DFT results

| Compound | Symmetry | Case | Method | Remark | Highest-frequency Γ mode without LO–TO splitting [cm^-1] | experimental value |
|---|---|---|---|---|---|---|
| VPd | P4/mmm | - | DFT (r2SCAN) | without LO-TO splitting | 239 | - |
| A15 Mo<sub>3</sub>Sn | - | under biaxial strain of +1.6% in the (110) plane | DFT (r2SCAN) | without LO-TO splitting | 238 | - |
| tetragonal NaLiTeO<sub>4</sub> | I-4 | - | hybrid DFT (HSE06) | without LO-TO splitting | 817 | - |
| trigonal HfMoS<sub>3</sub>Te | P3m1 | external pressure of 0.5 GPa | r²SCAN+D3(BJ) | without LO-TO splitting | 437 | - |
| tetragonal Tl<sub>2</sub>SbBi | I-42d | - | MACE-MPA-0 (machine-learned potential) | without LO-TO splitting | 121 | - |
| trigonal ordered GaSe<sub>0.5</sub>S<sub>0.5</sub> | P3m1 | - | vdW-DF2 | without LO-TO splitting | 300 | GaSe0.5S0.5 (alloy, layered hexagonal, P63/mmc): highest zone-centre phonon = 340 cm⁻¹ (Raman spectroscopy) |
| orthorhombic SrAg<sub>2</sub>SiTe<sub>4</sub> | I222 | - | DFT (r2SCAN) | without LO-TO splitting | 352 | - |
| SO3 | P21/c | +2.25% biaxial strain in the (001) plane, other dimensions held | rVV10 | without LO-TO splitting | 1426 | - |
| hexagonal Sc<sub>3</sub>NiGa<sub>3</sub>Si<sub>2</sub> | P-62m | - | PET-OMat-S (machine-learned potential) | without LO-TO splitting | 322 | - |
| cubic copper nitride | Pm-3m | under biaxial strain of +1.5% in the (001) plane | hybrid DFT (HSE06) | without LO-TO splitting | 689 | Cu3N (cubic anti-ReO3, Pm-3m): highest zone-centre phonon = 629.1 cm⁻¹ (film, FTIR reflectivity and transmissivity) |
| RbAgC2 | P4/mmm | - | AM05 | without LO-TO splitting | 1974 | highest zone-centre phonon = 1961 cm⁻¹ (powder, Raman) |
| tetragonal LuScV<sub>2</sub>O<sub>8</sub> | I-4m2 | - | hybrid DFT (HSE06) | without LO-TO splitting | 964 | - |
| MnAlTe | F-43m | on the lattice of MnRhTe | MACE-MPA-0 (machine-learned potential) | without LO-TO splitting | 197 | - |
| BaPdGe3 | I4mm | -3% uniaxial strain along [110], other dimensions held | DFT (PBEsol) | without LO-TO splitting | 218 | - |
| orthorhombic Ba<sub>2</sub>Sb<sub>2</sub>O<sub>7</sub> | Imma | - | DFT (PBEsol) | without LO-TO splitting | 706 | - |
| CaMgZnAl | F-43m | at 4.5 GPa | DFT-LDA | without LO-TO splitting | 295 | - |
| L12 Au<sub>3</sub>Cu | - | +2% equibiaxial strain in (110), other strain components zero | DFT (r2SCAN) | without LO-TO splitting | 143 | - |
| hexagonal CsLiTe | P-6m2 | - | DFT (PBEsol) | without LO-TO splitting | 320 | - |
| monoclinic ordered Cd<sub>0.25</sub>Hg<sub>0.25</sub>Zn<sub>0.5</sub>S | Cm | external pressure of 6 GPa | DFT (PBEsol) | without LO-TO splitting | 354 | - |
| tetragonal Cs<sub>2</sub>SrF<sub>4</sub> | I4/mmm | under biaxial strain of -1% in the (001) plane | PBEsol+D3(BJ) | without LO-TO splitting | 463 | - |
| monoclinic SnPtS<sub>2</sub>Te<sub>2</sub> | P2/m | - | optB88-vdW | without LO-TO splitting | 290 | - |
| hexagonal CuAl | P6/mmm | - | PET-OMat-S (machine-learned potential) | without LO-TO splitting | 354 | - |
| L12 PtCu<sub>3</sub> | - | under biaxial strain of +1.2% in the (001) plane | hybrid DFT (HSE06) | without LO-TO splitting | 224 | - |
| Sb4AlP4As | I-4m2 | - | DFT (PBEsol) | without LO-TO splitting | 419 | - |